Computed values

Formula  Symmetry  Case  Method  Remark  Result  measured
Cr2 K1 O8 Rb1 Sr1  R3m  +4.5% biaxial (0001) strain at constant perpendicular cell length  DFT (r2SCAN)  -  average electron effective mass 3.17 mₑ  -
CrAlF6  P4/mmm  spins 120° spiral  DFT (r2SCAN)  -  maximum spin magnetic moment on a single atom 2.344 μB; magnetic energy difference ΔE vs. the FM-start calculation -25.49 meV per Cr atom  -
Ru2NiSnSi2  P4/mmm  on the lattice of Ru2NiGeSi2  hybrid DFT (HSE06)  doubtful: a control may not isolate what it is meant to, or may not be quite as described  incompressibility 320 GPa  -
Zn6Se5Te  P-3m1  -  DFT (r2SCAN)  -  formation enthalpy -0.47 eV atom⁻¹  -
ilmenite-type MnGeO3  R-3  -0.5% biaxial strain in the (0001) plane  DFT (PBEsol)  -  calculated direct band gap 1.087 eV  -
zinc blende SiSn  -  +0.75% (111) biaxial strain  hybrid DFT (HSE06)  -  average electron effective mass 0.14 mₑ  -
Al3 In5 N4 Sb4  R3m  -  PET-OMAD-S (machine-learned potential)  -  formation enthalpy -0.04 eV atom⁻¹  -
Al3 As2 In1 Sb2  R3m  -0.75% (0001) biaxial strain  DFT (r2SCAN)  -  energy difference ΔE with respect to the unstrained lattice 1.266 meV/atom; half-trace of the in-plane stress tensor (compression negative) -0.982 GPa  -
O6 Pt2 Sn1  C2/m  applied [001]–[010] shear of +1.5%  r²SCAN+D3(BJ)  doubtful  harmonic mean of the directional hole effective masses 2.307 mₑ  -
Fe5 Pt3  I4/mmm  -  DFT (r2SCAN)  -  formation enthalpy -0.24 eV atom⁻¹  -
RbBrCl2  R-3m  -  evGW@r²SCAN  -  calculated direct band gap 6.538 eV  -
K1 Na1 O4 Zn3  Cm  -  MACE-MPA-0 (machine-learned potential)  -  average volume per atom 14.2 Å³/atom  -
Pb2 Sr1 Te3  P-3m1  using the SrSn2Te3 cell parameters  DFT (PBEsol)  -  harmonic mean of the directional hole effective masses 0.199 mₑ; Voigt–Reuss–Hill shear modulus 25.56 GPa; Hill Young's modulus E_H 65.51 GPa; elastic stiffness constant C11 82.11 GPa; elastic stiffness constant C12 24.51 GPa  -
Ba2 Ir1 O6 Pt1  P-3m1  -  DFT (PBEsol)  -  density of states within about 0.2 eV of the Fermi energy 0.850 states/eV per atom  -
O3 Ru1 Sr1  Imma  -1% (010) biaxial strain  DFT (r2SCAN)  -  average volume per atom 12.0 Å³/atom  unstrained O3 Ru1 Sr1 (Pnma): volume 12.08 Å³/atom (diffraction)
As1 Na1 Zn1  P6_3/mmc  -  hybrid DFT (HSE06)  -  average volume per atom 22.1 Å³/atom  -